Calculated properties

| crystal | space group | case | measured | method | remark | ω_max(Γ) [cm^-1] |
|---|---|---|---|---|---|---|
| rhombohedral LaSc₂YO₆ | R32, no. 155 | - | - | MACE-MPA-0 (machine-learned potential) | without LO-TO splitting | 664 |
| rhombohedral KLaO₂ | R3̄m, no. 166 | - | - | PET-OMat-S (machine-learned potential) | without LO-TO splitting | 404 |
| tetragonal SnNiPF | P4/mmm, no. 123 | - | - | DFT-PBE | without LO-TO splitting | 353 |
| Ca₂CuO₂Br₂ | - | sheet | - | DFT-PBEsol | without LO-TO splitting | 631 |
| rhombohedral InAlSe₃ | R3c, no. 161 | - | - | MACE-MPA-0 (machine-learned potential) | without LO-TO splitting | 242 |
| 1T-TiSe₂ | P3̄m1, no. 164 | - | - | DFT (LDA) | without LO-TO splitting | 303 |
| 1T-PdTe₂ | - | sheared by +3.38% between the [11̄00] and [0001] axes | - | PET-OMAD-S (machine-learned potential) | without LO-TO splitting | 182 |
| cubic ZrSiO₄ | F4̄3m, no. 216 | - | ZrSiO4 (zircon, tetragonal, I41/amd): highest zone-centre phonon 1008 cm⁻¹ (Raman spectroscopy) | optB86b-vdW | without LO-TO splitting | 1043 |
| alpha-TeO₂ | - | (001) in-plane biaxial strain of -1.6% | unstrained TeO2 (alpha-TeO2 tetragonal, P41212): highest zone-centre phonon 784 cm⁻¹ (single crystal, polarized Raman) | DFT-PBE | without LO-TO splitting | 729 |
| Cs2In2Br3Cl3 | Fmm2 | - | - | SevenNet-0 (machine-learned potential) | without LO-TO splitting | 223 |
| cubic VFe₂Al | Fm3̄m, no. 225 | uniaxial [001] strain of -1.5% | - | DFT-PBEsol | without LO-TO splitting | 401 |
| Sr2MgWO6 | I4/m | - | highest zone-centre phonon 857 cm⁻¹ (powder, Raman) | DFT (r2SCAN) | without LO-TO splitting | 853 |
| orthorhombic CoMoSi₄ | Cmmm, no. 65 | - | - | DFT-PBEsol | without LO-TO splitting | 423 |
| famatinite-type Ga₀.₇₅Al₀.₂₅As | - | +3% [100] uniaxial strain, lateral dimensions fixed | - | GFN1-xTB (tight binding) | without LO-TO splitting | 304 |
| rhombohedral RbLaS₂ | R3̄m, no. 166 | (0001) in-plane biaxial strain of -1% | - | DFT-PBE | without LO-TO splitting | 239 |
| trigonal MgCd₂Cu₃O₆ | P3m1, no. 156 | - | - | MACE-MPA-0 (machine-learned potential) | without LO-TO splitting | 514 |
| MoTe2 | - | sheet, +0.5% biaxial strain in its plane | - | DFT-PBEsol | without LO-TO splitting | 296 |
| cubic CdS | F4̄3m, no. 216 | in the CdSe lattice | CdS (F-43m): highest zone-centre phonon 246 cm⁻¹ (film, 4.1 nm, 100 K, in situ resonant Raman) | AM05 | without LO-TO splitting | 181 |
| trigonal GeSi₂ | P3m1, no. 156 | - | - | DFT (LDA) | without LO-TO splitting | 496 |
| cubic GaAs | - | (001) in-plane biaxial strain of +1.5% | unstrained GaAs (F-43m): highest zone-centre phonon 267.5 cm⁻¹ (zone-centre TO phonon) | revPBE | without LO-TO splitting | 246 |
| hexagonal ZnTe | P6₃mc, no. 186 | -3% [0001] uniaxial strain, lateral dimensions fixed | unstrained ZnTe (zinc blende, F-43m): highest zone-centre phonon 177 cm⁻¹ (single crystal, 300 K, off-resonance Raman) | DFT-PBEsol | without LO-TO splitting | 197 |
| hexagonal Zr₆GaSn | P6̄m2, no. 187 | - | - | PET-OMat-S (machine-learned potential) | without LO-TO splitting | 209 |
| α-Ti | - | - | - | GFN1-xTB (tight binding) | without LO-TO splitting | 305 |
| trigonal ordered CdS₀.₂₅Se₀.₅Te₀.₂₅ | P3m1, no. 156 | (0001) in-plane biaxial strain of +1% | - | DFT-PBEsol | without LO-TO splitting | 267 |
| Cd3GaN | Pm-3m | on the lattice of Zn3GaN | - | PET-OMAD-S (machine-learned potential) | without LO-TO splitting | 680 |
| monoclinic ordered Sn₀.₂₅Si₀.₅Ge₀.₂₅O₂ | C2, no. 5 | uniaxial [010] strain of +2.4% | - | DFT-PBEsol | without LO-TO splitting | 1071 |
| TiZn | Pm-3m | on the lattice of TiFe | - | DFT-PBEsol | without LO-TO splitting | 315 |
| cubic MgAl₂ | Fd3̄m, no. 227 | (001) in-plane biaxial strain of -0.75% | - | DFT-PBE | without LO-TO splitting | 440 |
| tetragonal TaSi₂C₃ | I4̄m2, no. 119 | - | - | PET-OMat-S (machine-learned potential) | without LO-TO splitting | 780 |
| rhombohedral ordered Ba₀.₅Ca₀.₅F₂ | R3̄m, no. 166 | - | - | DFT-PBEsol | without LO-TO splitting | 325 |
| Ta3W2C5 | C2/m | - | - | PET-OMat-S (machine-learned potential) | without LO-TO splitting | 672 |
| Li2SbNbS6 | R3 | - | - | SevenNet-l3i5 (machine-learned potential) | without LO-TO splitting | 368 |